Computed values

Task: estimate the DFT-LDA result for CaMgNH in I41md (-1.5% biaxial strain in the (100) plane).
Answer: cell volume per atom 12.6 Å3/atom

Q: What does SevenNet-0 (machine-learned potential) give for Ti2TaWCo8 in R3m (-1% biaxial strain in the (0001) plane)?
A: The cell volume per atom is 12.2 Å3/atom.

Q: What does RPBE give for SrMgBr4 in P4/mmm?
A: The cell volume per atom is 32.0 Å3/atom.

Measurements on unstrained SiO2 (P6222) find a volume of 13.23 Å³/atom (diffraction).
Task: estimate the non-SCC DFTB (tight binding) result for beta-quartz SiO2 (-1% biaxial strain in the (10-10) plane).
Answer: cell volume per atom 12.9 Å3/atom

In experiments on MgAg (Pm-3m), the volume is 18.00 Å³/atom (diffraction).
Q: What does DFT-LDA give for MgAg in Pm-3m?
A: The cell volume per atom is 16.9 Å3/atom.

As measured, unstrained Cu2ZnSnS4 (I-4) has a volume of 20.02 Å³/atom (293 K, diffraction).
Q: What does MACE-MPA-0 (machine-learned potential) give for stannite-type Cu2ZnSnS4 (+1.5% uniaxial strain along [001])?
A: The cell volume per atom is 20.5 Å3/atom.

Experimentally, unstrained AlN (P63mc) has a volume of 10.43 Å³/atom (diffraction).
Q: What does DFT-LDA give for wurtzite AlN in P63mc (-0.75% biaxial strain in the (0001) plane)?
A: The cell volume per atom is 10.0 Å3/atom.

Q: What does PBE+D3 give for Ga3AsSb2 in I-4m2?
A: The cell volume per atom is 27.5 Å3/atom.

Task: estimate the DFT-LDA result for BSbO4 in I41/amd.
Answer: cell volume per atom 9.2 Å3/atom

Task: estimate the DFT (PBEsol) result for GeSi3O8 in P2/m (-2% biaxial strain in the (010) plane).
Answer: cell volume per atom 8.0 Å3/atom

Task: estimate the r²SCAN+D3(BJ) result for AlBNP in P-6m2.
Answer: cell volume per atom 14.6 Å3/atom

In experiments on SnO2 (P42/mnm), the volume is 11.91 Å³/atom (diffraction).
Q: What does DFT (PBEsol) give for SnO2 in P6322?
A: The cell volume per atom is 24.0 Å3/atom.

Task: estimate the PET-OMat-S (machine-learned potential) result for PdCoGeSi in Pmn21.
Answer: cell volume per atom 14.2 Å3/atom

Task: estimate the DFT (PBE) result for Sr2TiCrTe6 in P-3m1.
Answer: cell volume per atom 31.3 Å3/atom

Task: estimate the PET-OMat-S (machine-learned potential) result for ZrTa2TiSi4 in Pmmm (at 1.5 GPa).
Answer: cell volume per atom 16.0 Å3/atom

In the lab, YAlO3 (P63/mmc) shows a volume of 12.34 Å³/atom (diffraction).
Task: estimate the DFT (PBEsol) result for YAlO3 in Pnma.
Answer: cell volume per atom 10.1 Å3/atom

Q: What does SevenNet-0 (machine-learned potential) give for HfZr2GeO8 in Cm?
A: The cell volume per atom is 13.8 Å3/atom.

Q: What does PBE+U give for Sr3RuFeO6 in R-3c?
A: The cell volume per atom is 13.9 Å3/atom.

Q: What does DFT-LDA give for Sn2S2SeTe in P3m1 (-0.75% biaxial strain in the (0001) plane)?
A: The cell volume per atom is 24.3 Å3/atom.

Q: What does DFT (PBEsol) give for GeSi4 in R3m (-1% biaxial strain in the (10-10) plane)?
A: The cell volume per atom is 20.2 Å3/atom.

Q: What does PET-OMAD-S (machine-learned potential) give for Li4Cd2CS2 in P4/mmm (at 1.5 GPa)?
A: The cell volume per atom is 14.7 Å3/atom.

Q: What does DFT (PBE) give for SnGe in Pmm2 (-3% uniaxial strain along [010])?
A: The cell volume per atom is 29.5 Å3/atom.

Q: What does DFT-LDA give for CdZnTe2 in R-3m?
A: The cell volume per atom is 24.4 Å3/atom.

Q: What does SevenNet-0 (machine-learned potential) give for ThRu2Ge2 in I4/mmm?
A: The cell volume per atom is 18.6 Å3/atom.

In experiments on Zn4V2O9 (P21), the volume is 12.17 Å³/atom (diffraction).
Q: What does PBE+U give for Zn4V2O9 in P-3c1?
A: The cell volume per atom is 10.6 Å3/atom.

Q: What does r2SCAN meta-GGA give for Sn2GeSi in Pmm2?
A: The cell volume per atom is 27.9 Å3/atom.

Experimentally, Ti (P63/mmc) has a volume of 17.66 Å³/atom (diffraction).
Task: estimate the spline MEAM (force field) result for fcc Ti.
Answer: cell volume per atom 17.8 Å3/atom

Q: What does r2SCAN meta-GGA give for Pt2NCl in P-4m2?
A: The cell volume per atom is 15.5 Å3/atom.

Task: estimate the SCAN result for CoCu2 in Fm-3m.
Answer: cell volume per atom 13.8 Å3/atom

Task: estimate the PET-OMat-S+D3(BJ) (machine-learned potential) result for WSeTe in P-3m1 (P-3m1 order with 10% unlike pairs).
Answer: cell volume per atom 22.2 Å3/atom

Task: estimate the DFT (PBE) result for SrGaNO2 in P4/mmm.
Answer: cell volume per atom 12.7 Å3/atom

Task: estimate the PET-OMat-S (machine-learned potential) result for LaMn4Al8 in I4/mmm.
Answer: cell volume per atom 15.4 Å3/atom